Computed values

| compound | symmetry | system | method | remark | result | observed |
|---|---|---|---|---|---|---|
| Sc2CdSnO6 | No. 187 | - | PBE | - | cell volume per atom 13.8 Å³ per atom | - |
| GaAl5P3As3 | No. 156 | under biaxial strain of -2% in the (0001) plane | LDA | - | cell volume per atom 20.5 Å³ per atom | - |
| PbWS2Se2 | No. 10 | - | rev-vdW-DF2 | doubtful | density of states N(E) averaged over approximately EF ± 0.2 eV 0.339 states/eV per atom | - |
| Mo4S6SeTe | No. 6 | - | PBE+D3(BJ) | - | cell volume per atom 18.4 Å³ per atom | - |
| ordered Hf0.25Zr0.75S2 | No. 21 | - | r2SCAN | - | crystallographic density Dx 4.104 g/cm³; average nearest-neighbor distance ⟨dNN⟩ 2.530 Å; cell length a 7.163 Å; lattice parameter b 11.18 Å; c 7.163 Å; S-site bond length averaged over the 3 nearest neighbours 2.542 Å | - |
| TaI4 | P4/mcc | - | MACE-MPA-0 (machine-learned potential) | - | cell volume per atom 45.5 Å³ per atom | - |
| WReTe4 | No. 187 | - | r2SCAN | - | density of states N(E) averaged over approximately EF ± 0.2 eV 0.535 states/eV per atom | - |
| hexagonal lanthanum oxysulfide | - | under biaxial strain of +1.2% in the (10-10) plane | PBE | - | cell volume per atom 20.4 Å³ per atom | unstrained La2O2S (P-3m1): volume 19.70 Å³/atom (diffraction) |
| Pd2GeBi | No. 8 | - | PET-MAD-S 1.6 (machine-learned potential) | - | cell volume per atom 19.5 Å³ per atom | - |
| Al6P2AsSb3 | Pmm2 | - | PET-OMAD-S (machine-learned potential) | - | Debye temperature from elastic wave velocities 334.2 K | - |
| MnCoPtNi | Pmmm | -0.75% biaxial strain in the (100) plane | PBEsol | doubtful | net spin moment 1.08 μ_B/atom | - |
| Ti3AlC | Pm-3m | - | revPBE | - | density of states N(E) averaged over approximately EF ± 0.2 eV 0.620 states/eV per atom | - |
| PbGeSi6 | No. 156 | - | PBE | - | density of states N(E) averaged over approximately EF ± 0.2 eV 0.152 states/eV per atom | - |
| MgCo6Ge6 | P6/mmm | +0.5% biaxial strain in the (10-10) plane | SevenNet-0 (machine-learned potential) | - | cell volume per atom 13.2 Å³ per atom | unstrained MgCo6Ge6 (P6/mmm): volume 13.27 Å³/atom (diffraction) |
| ordered Cd0.25Hg0.75Te | No. 115 | - | PBEsol | - | cell volume per atom 34.6 Å³ per atom | - |
| ordered MnS0.5Se0.5 | No. 187 | pressure: 4 GPa | HSE06 | - | largest atomic spin magnetic moment 3.761 μB | - |
| LaYAl2O6 | P4/mmm | - | PBEsol | doubtful | hole conductivity effective mass (directional harmonic mean) 0.807 m₀ | - |
| ordered Sn0.25Si0.25Ge0.5 | No. 115 | - | RPBE | - | density of states N(E) averaged over approximately EF ± 0.2 eV 0.021 states/eV per atom | - |
| Si2N2O | Cmc21 | - | PBEsol | - | computed min. direct gap 4.936 eV | - |
| PbSn2O3 | P4/nmm | -1.5% uniaxial strain along [001] | rev-vdW-DF2 | - | cell volume per atom 18.6 Å³ per atom | - |
| TiPd3Al2 | No. 164 | - | PET-OMat-S (machine-learned potential) | - | single-crystal elastic constant C44 37.11 GPa | - |
| FeCoPtNi | No. 47 | +1.6% biaxial strain parallel to (001), zero out-of-plane strain | SevenNet-l3i5 (machine-learned potential) | - | ΔE vs. the undeformed cell 8.247 meV per atom; mean in-plane normal stress in the tension-positive convention 6.410 GPa | - |
| Li4Mn3NiO8 | No. 166 | - | PBEsol | not the ground state | formation enthalpy -1.81 eV per atom | - |
| cubic strontium zirconium oxide | No. 221 | under biaxial strain of +2% in the (111) plane | WC | - | hole conductivity effective mass (directional harmonic mean) 1.281 m₀; ΔE vs. the undeformed cell 9.877 meV per atom; mean in-plane normal stress in the tension-positive convention 5.500 GPa | - |